DFT results

Within PW91, α-cristobalite silicon dioxide (remark: doubtful: it includes the strain energy of another functional's geometry) is found to have an E_form of -2.9 eV atom⁻¹. As measured, SiO2 (P41212) has a formation enthalpy of -908.3 kJ/mol, or -3.138 eV/atom (298 K).
Within HSE06@PBE, a (112̄0) slab of MgZn₂Te₃ (P3m1, trigonal) (t_film = 6.5 Å) is found to have a conduction band minimum below the vacuum level of 3.4 eV.
A (110) slab of TiTaSi₄ (F222, orthorhombic) (t_film = 4.1 Å) was studied in r2SCAN meta-GGA (remark: doubtful: it includes the strain energy of another functional's geometry), where its surface formation energy equals 2.1 J/m2.
Pt substituting for Cu (next to 2 Al, 4 Co and 8 Cu) in CoCu2Al (P4mm) (1 in 16) was studied in DFT (PBEsol), where its DOS near EF (about ±0.4 eV) equals 0.595 states/eV per atom, its spin polarization around the Fermi energy equals -4.70 %, its net μ_spin per cell equals 1.67 μ_B and its maximum atom-resolved spin moment equals 0.233 μ_B.
A (110) slab of Ti₂ZnSn (Pmmm, orthorhombic) (t_film = 7.1 Å) was studied in DFT (PBEsol), where its average nearest-neighbor distance equals 2.756 Å, its z_max − z_min of the slab's atomic positions equals 5.400 Å and its shortest interatomic distance d_min equals 2.721 Å.
Within DFT (PBEsol), ScAuSi (P6̄m2, hexagonal) is found to have an E_form of -0.8 eV atom⁻¹.
A slab cut parallel to the (010) plane of titanium monosilicide (thickness of about 8 Å, with substitution of the outermost Ti by Ta) was studied in DFT (PBE), where its DOS near EF (about ±0.2 eV) equals 0.679 states/eV per atom.
BaAl₂P₂ (P6₃/mmc, hexagonal) was studied in DFT (PBE), where its C44 equals 38.84 GPa, its Poisson's ratio (Hill) equals 0.225, its longitudinal wave speed cL in a polycrystal equals 5.741 km/s, its polycrystalline shear wave velocity equals 3.418 km/s and its Debye temperature (elastic) equals 387.2 K.
Within SevenNet-0 (machine-learned potential), MgPbSSe (R3m, rhombohedral) is found to have a compression modulus of 59 GPa.
Within r2SCAN meta-GGA, V2CoNiGe2 (P-4m2) is found to have a maximum atom-resolved spin moment of 0.660 μ_B.
Within DFT (PBEsol), Sn₂SiGeO₈ (Immm, orthorhombic) is found to have a longitudinal wave speed cL in a polycrystal of 7.797 km/s, a polycrystalline shear wave velocity of 4.300 km/s and a Debye temperature (elastic) of 654.2 K.
A (001) slab of Hf₂NbN₃ (Cmcm, orthorhombic) (t_film = 4.5 Å) was studied in r2SCAN+rVV10, where its DOS near EF (about ±0.2 eV) equals 0.434 states/eV per atom.
A substitutional In impurity at the Ge site (site 2 of 2) in ordered Ge₀.₂Si₀.₈ (Cm, monoclinic) (sublattice concentration 1/6) was studied in GFN1-xTB (tight binding), where its calculated largest spacing between adjacent energy levels near the Fermi level equals 0.201 eV and its calculated energy separation between the highest filled and lowest empty states equals 0.000 eV. Measurements on Ge0.2Si0.8 (alloy, amorphous) find an optical gap of 1.62 eV (film, hydrogenated (a-Si1-xGex:H), glow discharge).
The (11-20) surface of Cs2O (R-3m) (10.7 Å film) was studied in PBE0@PBE, where its calculated minimum direct band gap equals 2.555 eV. Experiment gives bulk Cs2O (R-3m) a smallest direct gap of 2.2 eV (powder, 4.2 K, optical absorption).
A neutral As vacancy (next to 3 Al and 1 Ga) in GaAl2PAs2 (P3m1) (under +1.5% of biaxial strain in the (0001) plane (on the ordered crystal's own axes), 24-atom cell) was studied in DFT (PBE) (remark: doubtful: the moment doesn't fit the electron count, so bands are partly filled on this k-mesh), where its net μ_spin per cell equals 0.887 μ_B and its maximum atom-resolved spin moment equals 0.063 μ_B.
A (112̄0) slab of Cs₂TiCl₃Br₃ (R3m, rhombohedral) (t_film = 7.4 Å) was studied in DFT (PBEsol), where its average nearest-neighbor distance equals 2.649 Å, its z_max − z_min of the slab's atomic positions equals 7.096 Å and its shortest interatomic distance d_min equals 2.279 Å.
A (100) slab of CoNiCu₂ (I4̄m2, tetragonal) (t_film = 7.1 Å) was studied in DFT (PBEsol), where its surface formation energy equals 2.2 J/m2.
A substitutional Nb impurity at the W site (next to 10 Si) in ordered WGe₀.₅Si₁.₅ (Cmmm, orthorhombic) (sublattice concentration 1/8) was studied in DFT (PBE), where its DOS near EF (about ±0.4 eV) equals 0.202 states/eV per atom.
Within DFT-LDA, InGaAl₂Sb₄ (Pm, monoclinic) (remark: doubtful: the gap is so narrow that the bands may be inverted) is found to have an electron effective mass of 0.05 m₀.
A (112̄0) slab of Sc₂Al (P6₃/mmc, hexagonal) (t_film = 12.2 Å) was studied in DFT (PBE), where its average nearest-neighbor distance equals 2.906 Å, its z_max − z_min of the slab's atomic positions equals 10.11 Å and its shortest interatomic distance d_min equals 2.788 Å.
A neutral Al vacancy defect (site 1 of 3) in ScGa₂Al₃N₆ (Cm, monoclinic) (periodic cell with 36 atoms) was studied in r2SCAN meta-GGA, where its net μ_spin per cell equals 3 μ_B and its maximum atom-resolved spin moment equals 0.580 μ_B.
Within MACE-MPA-0 (machine-learned potential), a substitutional Mg impurity at the In site in cubic indium germanate (sublattice concentration 1/8) is found to have an energy of substitution of -1.6 eV.
N substituting for P in Ga3PAs2 (P3m1) (1 in 4) was studied in DFT (PBE) (remark: doubtful), where its energy of substitution equals 1.5 eV.
Within DFT (PBEsol), a substitutional Br impurity at the Te site in indium monotelluride (I4/mcm, tetragonal) (sublattice concentration 1/16) (remark: doubtful) is found to have an energy of substitution of -0.1 eV.